Simulation summary

LaY (space group P-6m2), (11-20) surface, 5.4 Å film; DFT (PBEsol); surface energy σ 1.0 J m⁻²
TaAl3 (space group Pm-3m), Au substituting for Al, 1 in 24; LAK; DOS near E<sub>F</sub> (about ±0.4 eV) 0.489 states/eV per atom
BiSbSeTe2, sheet; DFT (PBE); unit-cell edge length a 4.273 angstrom; lattice parameter b 7.418 angstrom; distance between the outermost atomic planes 7.434 angstrom
Hf3ZrSSe7 (space group Cm); HSE06@PBE; calculated minimum direct band gap 1.051 eV
ZnAlPdPt (space group Fmmm); DFT (LDA) (remark: doubtful: it includes the strain energy of another functional's geometry); mixing energy relative to PtPdZn<sub>2</sub> and PtPdAl<sub>2</sub> in the Pmmm structure -16.10 meV per atom
AlN, (10-10) surface, 13.5 Å thick layer; DFT (PBEsol); CBM depth below vacuum 3.0 eV; vs experiment: AlN (P63mc): electron affinity 1.9 eV
PtSSe (space group C2/m), Sb substituting for Pt (next to 2 S and 4 Se), 8.33% Sb; PBE+D3(BJ); DOS near E<sub>F</sub> (about ±0.4 eV) 0.211 states/eV per atom
hexagonal LiO, (11-20) surface, 7.9 Å thick layer; HSE06@PBE; calculated minimum direct band gap 4.040 eV; vs experiment: bulk LiO (P63/mmc): optical gap 3.0 eV (powder, 295 K, UV/Vis diffuse reflectance)